[PBE] 2H-germanium: volume = 24.0 Å³ per atom; vs experimental value: Ge (Fd-3m): volume = 22.64 Å³/atom (298 K, diffraction)
[MS2] α-Ta5Si3 (space group I4/mcm): density of states within about 0.4 eV of the Fermi level = 0.362 states/eV per atom
[LDA] NbWTe₄, two-dimensional structure, +3% uniaxial strain along a shortest lattice vector (remark: doubtful: the average over energy may be far from the value at the Fermi level itself, and can even change the other way): density of states within about 0.2 eV of the Fermi level = 0.707 states/eV per atom
[PBE] Sn4Ge3 (space group C2/m), at 8 GPa: longest distance from Ge to its first shell of neighbours = 3.400 Å, change in volume = -12.18 %